First-principles data

Compound  Space group  System  Theory  Remark  Result  measured
O5Si2Sn  C2/c, monoclinic  -  r2SCAN meta-GGA  -  V/N 13.9 Å^3/atom  -
HMo2N  Imma, orthorhombic  -  r2SCAN meta-GGA  -  shear modulus μ 127 GPa; Young's modulus E 334 GPa  -
CsScTe2  I-42d, tetragonal  -  r2SCANh  -  calculated electronic band gap 2.95 eV  -
Th2ZrO6  Fmm2  -  HSE06 hybrid DFT  -  net spin moment 0.00 μB per atom  -
F7HSr2  P-3m1, trigonal  start: HSE06  G₀W₀@HSE06  -  min. Eg^dir (G0W0, HSE06 start) 7.69 eV; Eg^dir − Eg (HSE06+G0W0) 0.04 eV  -
ThReO4(PO4)  I-4m2  -  HSE06 hybrid DFT  -  calculated electronic band gap 3.76 eV  -
Cl6Cr2CsRb  P4/mmm, tetragonal  -  r2SCAN+rVV10  -  net spin moment 0.80 μB per atom  -
N2O6Si3  Fmm2, orthorhombic  -  r2SCAN meta-GGA  -  net spin moment 0.00 μB per atom  -
CrLi2MnO4  C2/c, monoclinic  -  r2SCAN+U  -  net spin moment 0.00 μB per atom  -
BaLiO4V  P6_3, hexagonal  -  HSE06 hybrid DFT  -  calculated smallest direct band-gap energy Eg,dir 5.61 eV  -
CrF6KPd  F-43m, cubic  -  r2SCAN+U+rVV10 fit to orders, Monte Carlo  -  Curie temperature TC by total-energy mapping 163 K  -
AsPdY  P6_3mc, hexagonal  -  r2SCAN meta-GGA  -  B0 108 GPa  -
CsInO2  I-42d, tetragonal  -  DFT (PBE)  -  V/N 21.9 Å^3/atom  -
silicane (HSi)  P-3m1, trigonal  -  r2SCAN meta-GGA  -  V/N 17.4 Å^3/atom  volume 17.15 Å³/atom (diffraction)
IKO  Cmcm, orthorhombic  -  r2SCAN+rVV10  -  V/N 24.1 Å^3/atom  -
Li6Ni13O32Si6  P-1, triclinic  -  r2SCAN+U  the magnetic order is undecided  maximum local magnetic moment 1.70 μ_B; saturation magnetic polarisation Js 0.41 T  -